Au2O3 in Fdd2, (0 1 0) facet, 12.8 Å thick / DFT-PBE (remark: doubtful: it includes the strain energy of another functional's geometry) / surface energy γ 1.3 J/m²
SiC in P3m1, N substituting for C (site 4 of 5), 1 in 20 / PBE0 (remark: doubtful) / net spin magnetization integrated over the cell 0.500 μ_B / maximum site-projected spin moment 0.008 μ_B
AgCuNiSn in F-43m, (1 1 0) facet, 8.9 Å thick / DFT-PBE / E_vac − EF 4.3 eV
AlTaO4 in C2/m / DFT (LDA) / computed Eg 4.0 eV
TaP4 in P4/mmm / LDA (VWN) / near-Fermi-level density of states (DOS, window half-width ≈ 0.2 eV) 0.400 states/eV per atom
CdHgZr2S6 in R32 / DFT-PBEsol / calculated density 5.178 g/cm3 / average nearest-neighbour interatomic distance 2.486 angstrom / a-axis length 6.607 angstrom / c-axis lattice parameter 17.50 angstrom / average bond length from Hg to its 3 closest atoms 2.476 angstrom / average bond length from Cd to its 3 closest atoms 2.473 angstrom
In3PAs2 in I-4m2, (1 0 0) facet, 4.3 Å thick / rev-vdW-DF2 / electron affinity 3.7 eV
CaCl2 in R-3m, chlorine-site sulfur (S_{Cl}), 1 out of 32 / DFT (LDA) / net spin magnetization integrated over the cell 0.999 μ_B / maximum site-projected spin moment 0.423 μ_B
Ni2GeSi, (001) film, about 12 Å thick (on the ordered crystal's own axes) / DFT-PBE / a-axis length 3.403 angstrom / lattice parameter b 5.293 angstrom / average nearest-neighbour interatomic distance 2.313 angstrom / vertical height h between the lowest and highest atoms 10.46 angstrom
LaRhGe3 in I4mm, (1 0 0) facet, 8.9 Å thick / DFT (LDA) / E_vac − EF 4.3 eV
InGa2PSb2 in Imm2, (0 1 0) facet, 4.3 Å thick / DFT-HSE06 / electron affinity 3.9 eV
Li3OCl in Pm-3m, chlorine-site selenium (Se_{Cl}), 1 out of 8 / DFT-PBEsol / net spin magnetization integrated over the cell 0.983 μ_B / maximum site-projected spin moment 0.243 μ_B
NiSi2 in Fm-3m, (111) surface, 12.4 Å film / DFT-r2SCAN / surface energy γ 1.1 J/m²
InS in P63/mmc, atomically thin sheet, 4 monolayers / r2SCAN+D4 / electron affinity 4.7 eV
SnBiSbTe4, neutral Te vacancy (next to 3 Sb and 3 Sn) in a sheet, 28-atom cell, from the pure elements / DFT-PBEsol / ΔEf 2.0 eV
B2 PdAl, (1 1 0) facet, 8.7 Å thick / DFT-PBE / E_vac − EF 4.8 eV
SnHfO3 in R-3 / HSE06@PBE / computed Eg 3.1 eV
AlGa2B3N3P3 in P31m / MACE-MPA-0 (machine-learned potential) / K0 111 GPa
β-Sn in I41/amd, (0 0 1) facet, 12.9 Å thick / PET-OMAD-S (machine-learned potential) / surface energy γ 0.5 J/m² [experimental value: Sn (I41/amd): mean surface energy 0.68 J/m² (solid at melting point)]
B1 CrN, (1 1 0) facet, 4.3 Å thick / DFT-PBE (remark: not the ground state; doubtful: it includes the strain energy of another functional's geometry) / surface energy γ 1.9 J/m²
BN, atomically thin sheet, with +1.6% equibiaxial strain applied in the sheet plane / PBEsol+D3(BJ) / electron affinity 1.4 eV
CdHgSe2 in P3m1, (11-20) facet, 8.8 Å thick / MACE-MPA-0 (machine-learned potential) / surface energy γ 0.2 J/m²
La3In in Fm-3m / DFT-PBE / V/N 33 Å³/atom [experimental value: La3In (Pm-3m): volume 32.88 Å³/atom (diffraction)]
TaMoN in P4/nmm, (100) surface, 6.2 Å film / DFT (LDA) / E_vac − EF 3.7 eV
Li3AgPCl in R3m, (11-20) surface, 14.2 Å film / WC (remark: doubtful: it includes the strain energy of another functional's geometry) / surface energy γ -0.7 J/m²
InAlP2 in P-4m2, aluminum-site silicon (Si_{Al}), 1 out of 8 / DFT-PBEsol / computed widest gap in the density of states around EF 0.995 eV / computed E_LUMO − E_HOMO 0.000 eV [experimental value: Al0.5In0.5P (alloy, F-43m): smallest direct gap 2.69 eV (film, 5 K)]
InGaSeTe in P3m1 / MACE-MPA-0 (machine-learned potential) (remark: doubtful: it includes the strain energy of another functional's geometry) / formation energy -0.4 eV/atom
fergusonite YNbO4 in C2/c, neutral yttrium vacancy (V_{Y}), vs. pure elements, 24 atoms/cell / DFT-r2SCAN / ΔEf 15.9 eV
2H-MoTe2 in P63/mmc, sheet, 3 layers / rev-vdW-DF2 / electron affinity 4.2 eV [experimental value: MoTe2 (P63/mmc): electron affinity 4.14 eV (film, 5.6 nm, UPS valence edge combined with the Tauc gap)]
Pb6S5Se in C2/m, (0 1 0) facet, 18.9 Å thick / RPBE (remark: doubtful: it includes the strain energy of another functional's geometry) / surface energy γ 0.2 J/m²
MgSiO3 in C2/m, (100) surface, 15.6 Å film / DFT-PBE / surface energy γ 0.9 J/m²
n = 2 Ruddlesden–Popper Sr3Ti2O7, strontium-site lanthanum (La_{Sr}) (12-fold site), 1 out of 6 / DFT-PBE / ΔE_sub -0.6 eV